Lu<sub>2</sub>NBi (P4/nmm); r2SCAN; cell parameter a: 4.430 Å; cell length c: 8.882 Å; D<sub>calc</sub>: 10.91 g/cc; mean nearest-neighbour distance: 2.440 Å; shortest N–X distance (X in the first shell): 2.160 Å; longest N bond length in the first coordination shell: 2.309 Å
InGa<sub>6</sub>N<sub>4</sub>As<sub>3</sub> (R3m), +1% (0001) biaxial strain; r2SCAN; cell parameter a: 3.618 Å; cell length c: 62.13 Å; D<sub>calc</sub>: 5.757 g/cc; mean nearest-neighbour distance: 2.075 Å; shortest As–X distance (X in the first shell): 2.336 Å; longest As bond length in the first coordination shell: 2.626 Å
Mn<sub>2</sub>CoPt<sub>2</sub>Pd<sub>3</sub> (Amm2); PBEsol; cell parameter a: 3.804 Å; b lattice parameter: 7.724 Å; cell length c: 7.558 Å; D<sub>calc</sub>: 13.14 g/cc; mean nearest-neighbour distance: 2.638 Å; shortest Pd–X distance (X in the first shell): 2.616 Å
Y2In2SeS5 (Cm); HSE06+D3; cell parameter a: 19.91 Å; b lattice parameter: 4.019 Å; cell length c: 6.962 Å; D<sub>calc</sub>: 4.114 g/cc; mean nearest-neighbour distance: 2.530 Å; lattice parameter β (conventional cell): 110.4 deg
Ti<sub>2</sub>Re<sub>2</sub>S<sub>7</sub>Se (P3m1), pressurized to 2 GPa; r2SCAN+D3(BJ); cell parameter a: 3.279 Å; cell length c: 23.21 Å; D<sub>calc</sub>: 5.927 g/cc; mean nearest-neighbour distance: 2.407 Å; mean bond length between the Ti site and its 6 nearest neighbours: 2.414 Å
In<sub>2</sub>TiF<sub>6</sub> (P-3m1), [1-100] axis strained uniaxially by +2.4%; HSE06; cell parameter a: 6.065 Å; cell length c: 4.913 Å; D<sub>calc</sub>: 4.271 g/cc; mean nearest-neighbour distance: 2.071 Å; shortest F–X distance (X in the first shell): 1.873 Å; longest F bond length in the first coordination shell: 1.876 Å
TaPtTe<sub>5</sub> (Cmcm), -3% (010) biaxial strain; r2SCAN+D3(BJ); cell parameter a: 3.631 Å; b lattice parameter: 13.75 Å; cell length c: 15.04 Å; D<sub>calc</sub>: 8.971 g/cc; mean nearest-neighbour distance: 2.687 Å; shortest Ta–X distance (X in the first shell): 2.816 Å
zincblende SiGe; HSE06; cell parameter a: 5.547 Å; D<sub>calc</sub>: 3.920 g/cc; mean nearest-neighbour distance: 2.402 Å; shortest Ge–X distance (X in the first shell): 2.402 Å; longest Ge bond length in the first coordination shell: 2.402 Å
Gd<sub>2</sub>CN<sub>2</sub>O<sub>2</sub> (P-3m1); PBEsol; cell parameter a: 3.753 Å; cell length c: 8.162 Å; D<sub>calc</sub>: 6.446 g/cc; mean nearest-neighbour distance: 1.817 Å; shortest C–X distance (X in the first shell): 1.233 Å; longest C bond length in the first coordination shell: 1.233 Å [experiment: a = 3.781 Å (powder X-ray diffraction)]
Ir<sub>2</sub>TeSeF<sub>2</sub> (P3m1), ordering with P3m1 symmetry, 25% of pairs unlike; r2SCAN+rVV10 (remark: doubtful: two programs disagree under rev-vdW-DF2); cell parameter a: 3.619 Å; cell length c: 9.270 Å
Na<sub>2</sub>GeMoN<sub>4</sub> (I-4); HSE06; cell parameter a: 5.228 Å; cell length c: 8.284 Å; D<sub>calc</sub>: 3.969 g/cc; mean nearest-neighbour distance: 1.999 Å
Pd2Cu13 (P-1), +3% biaxial strain in the (001) plane; r2SCAN; cell parameter a: 5.893 Å; b lattice parameter: 5.943 Å; cell length c: 6.307 Å; D<sub>calc</sub>: 9.441 g/cc; mean nearest-neighbour distance: 2.498 Å; shortest Cu–X distance (X in the first shell): 2.482 Å
Mn<sub>2</sub>Ga<sub>5</sub> (P4/mbm), pressurized to 3 GPa; PBEsol; cell parameter a: 8.623 Å; cell length c: 2.637 Å; D<sub>calc</sub>: 7.766 g/cc; mean nearest-neighbour distance: 2.571 Å; shortest Ga–X distance (X in the first shell): 2.541 Å; longest Ga bond length in the first coordination shell: 2.817 Å [experiment: Mn2Ga5 (P4/mbm) at ambient pressure: a = 8.859, c = 2.709 Å (293 K, diffraction)]
TaCrGe (P-62m); PBEsol; cell parameter a: 6.694 Å; cell length c: 3.301 Å; D<sub>calc</sub>: 11.88 g/cc; mean nearest-neighbour distance: 2.497 Å
Mg2Y3 (P4/mmm), at 3 GPa; r2SCAN; cell parameter a: 3.688 Å; cell length c: 19.96 Å; D<sub>calc</sub>: 3.858 g/cc; mean nearest-neighbour distance: 3.256 Å; shortest Mg–X distance (X in the first shell): 3.223 Å; longest Mg bond length in the first coordination shell: 3.233 Å
Ca<sub>2</sub>Ni<sub>2</sub>Al (Immm); r2SCAN; cell parameter a: 4.014 Å; b lattice parameter: 5.443 Å; cell length c: 9.018 Å; D<sub>calc</sub>: 3.784 g/cc; mean nearest-neighbour distance: 2.646 Å